Formula; Space group; Case; Method; Volume [Å³ per atom]; measured
tetragonal Cs2AuPBr6; P4/mmm; -; PBEsol; 30.4; -
hexagonal ordered Ta0.5Nb0.5N; P-6m2; -; PET-OMat-S (machine-learned potential); 11.0; -
tetragonal InVO4 (indium vanadate); I41/a; uniaxial strain ε = -1.5% along [110]; PBEsol; 10.9; unstrained InVO4 (Cmcm): volume 13.53 Å³/atom (diffraction)
orthorhombic TaW3Si8; Pmmm; -; PBEsol; 13.7; -
cubic MgPt; P213; -; PBEsol; 15.9; -
orthorhombic TiSiO4 (titanium orthosilicate); Cmmm; -; LDA; 8.9; -
trigonal PbSi7C8; P3m1; -; r²SCAN; 11.2; -
rhombohedral Cd2AsBr; R3m; -; LDA; 29.1; -
LiAgF4; P21/c; +3% uniaxial strain along [100]; PET-MAD-S 1.6+D3(BJ) (machine-learned potential); 12.8; -
monoclinic InGaAlAs3; Cm; 71% unlike-species pairs, Cm ordering; PET-OMAD-S (machine-learned potential); 24.5; -
monoclinic YInN2; P21/m; under biaxial strain of +3% in the (010) plane; r²SCAN; 14.3; -
LiBeP; P4/nmm; -; BLYP; 13.5; volume 13.15 Å³/atom (diffraction)
W4NS; I-4m2; -; AM05; 13.6; -
rhombohedral antimony; -; -; AM05; 30.0; volume 30.21 Å³/atom (299 K, diffraction)
rhombohedral BiRuO3; R3c; -; r²SCAN; 12.1; -
cubic BeO (beryllia); Fm-3m; -; MACE-MPA-0 (machine-learned potential); 6.1; BeO (P63mc): volume 6.90 Å³/atom (diffraction)
orthorhombic Mg2ZnO3; Immm; under biaxial strain of -2.4% in the (010) plane; PET-OMAD-S (machine-learned potential); 9.2; -
IrPt3Ge2Si2; Pm; -; MACE-MPA-0 (machine-learned potential); 15.8; -
tetragonal Y3Si6N11; P4bm; under biaxial strain of +3% in the (001) plane; MACE-MPA-0+D3(BJ) (machine-learned potential); 12.3; -
tetragonal YGaN2; P-4m2; uniaxial strain ε = +1.5% along [001]; PET-OMAD-S (machine-learned potential); 14.5; -
orthorhombic ordered Sn0.5Ge0.5O2; Cmmm; -; LDA; 10.5; -
monoclinic Zn2Hg2Se3Te; Pm; -; Stillinger-Weber (force field); 26.6; -
monoclinic Ni3Fe4; C2/m; -; PET-OMat-S (machine-learned potential); 11.5; -
monoclinic MnFe4Pt2Ni3; Pm; -; PBE; 12.6; -